{"formula": "rhombohedral Y4N3 (yttrium nitride)", "sg": "R-3m", "xc": "r2SCAN+D4", "calculated E_gap [eV]": 0.00}
{"formula": "trigonal BaCa2MgSi2O8", "sg": "P-3", "xc": "HSE", "calculated E_gap [eV]": 6.95}
{"formula": "rhombohedral TlLaSe2 (thallium lanthanum selenide)", "sg": "R-3m", "xc": "DD-r2SCANH with spin-orbit coupling", "calculated E_gap [eV]": 2.57}
{"formula": "HgCdTeSe", "sg": "I212121", "xc": "r2SCAN+rVV10", "remark": "without spin-orbit coupling", "calculated E_gap [eV]": 0.20}
{"formula": "rhombohedral Ca2AsI", "sg": "R-3m", "xc": "HSE", "calculated E_gap [eV]": 2.28}
{"formula": "Fe3CoGa", "sg": "Cm", "xc": "r²SCAN", "calculated E_gap [eV]": 0.00}
{"formula": "rhombohedral CaMgS2 (calcium magnesium sulfide)", "sg": "R-3m", "xc": "HSE", "calculated E_gap [eV]": 3.80}
{"formula": "BaIn2Sb4", "sg": "Pnma", "xc": "G0W0 with spin-orbit coupling", "calculated E_gap [eV]": 0.53, "experiment": "band gap 0.1 eV (approximate)"}
{"formula": "monoclinic AgMg2InSe4 (silver magnesium indium selenide)", "sg": "Cm", "xc": "HSE", "calculated E_gap [eV]": 1.13}
{"formula": "CaAs2O6", "sg": "P63/mcm", "xc": "HSE", "calculated E_gap [eV]": 5.65}
{"formula": "orthorhombic K2Cd2Ge2O7", "sg": "C222_1", "xc": "PBE0", "calculated E_gap [eV]": 4.61}
{"formula": "monoclinic TlIn5S6 (thallium indium sulfide)", "sg": "P2_1/m", "xc": "HSE", "calculated E_gap [eV]": 1.65}
{"formula": "tetragonal MgZrN2 (magnesium zirconium nitride)", "sg": "I4_1/amd", "xc": "HSE", "calculated E_gap [eV]": 1.58}
{"formula": "rhombohedral Er2NiS (erbium nickel sulfide)", "sg": "R-3m", "xc": "r²SCAN", "remark": "4f levels left out", "calculated E_gap [eV]": 0.00}
{"formula": "CaNbO4", "sg": "P-1", "xc": "HSE", "calculated E_gap [eV]": 4.75}
{"formula": "Ba3GeO4", "sg": "Pmn21", "xc": "HSE", "calculated E_gap [eV]": 3.59}
{"formula": "cubic Na6PdF8 (sodium palladium fluoride)", "sg": "Fm-3m", "xc": "HSE", "calculated E_gap [eV]": 4.04}
{"formula": "KAg2SbS4", "sg": "I-42m", "xc": "HSE", "calculated E_gap [eV]": 1.41}
{"formula": "Sc4AsTe3", "sg": "Cmmm", "xc": "r2SCAN+rVV10", "calculated E_gap [eV]": 0.00}
{"formula": "monoclinic Na3Ta12O31 (sodium tantalum oxide)", "sg": "Pm", "xc": "r²SCAN", "calculated E_gap [eV]": 0.00}
{"formula": "monoclinic Ag2HgGeS4", "sg": "Pc", "xc": "HSE", "calculated E_gap [eV]": 1.56}
{"formula": "tetragonal Ag2MgGeSe4", "sg": "I-4", "xc": "HSE", "calculated E_gap [eV]": 1.60}
{"formula": "B1 barium sulphide", "xc": "HSE", "calculated E_gap [eV]": 3.13, "experiment": "band gap 3.8 eV (rock salt, indirect)"}
{"formula": "orthorhombic La2TiO5 (lanthanum titanium oxide)", "sg": "Pnma", "xc": "an optimally tuned hybrid with spin-orbit coupling", "calculated E_gap [eV]": 5.76}
{"formula": "Ga2S3", "sg": "R-3m", "xc": "HSE06+D3", "calculated E_gap [eV]": 0.86, "experiment": "Ga2S3 (Cc): band gap 3.2 eV"}
{"formula": "orthorhombic RbMoSbO6", "sg": "Ima2", "xc": "HSE", "calculated E_gap [eV]": 3.91}
{"formula": "Mg2Zr5O12", "sg": "P-1", "xc": "DD-r2SCANH with spin-orbit coupling", "calculated E_gap [eV]": 6.59}
{"formula": "ilmenite-type LiNbO3", "sg": "R-3", "xc": "HSE", "calculated E_gap [eV]": 5.50, "experiment": "LiNbO3 (R3c): optical gap 3.85 eV (optical absorption)"}
{"formula": "As4Se3S3", "sg": "Pmc21", "xc": "HSE06+D3", "calculated E_gap [eV]": 1.25, "experiment": "As4Se3S3 (amorphous): optical gap 2.0 eV"}
{"formula": "rhombohedral Zr6Ti12O (zirconium titanium oxide)", "sg": "R-3m", "xc": "r²SCAN", "calculated E_gap [eV]": 0.00}
{"formula": "In2W3O12", "sg": "Pbcn", "xc": "HSE", "calculated E_gap [eV]": 6.15}
{"formula": "hexagonal MnPtGa", "sg": "P6_3/mmc", "xc": "r²SCAN", "calculated E_gap [eV]": 0.00}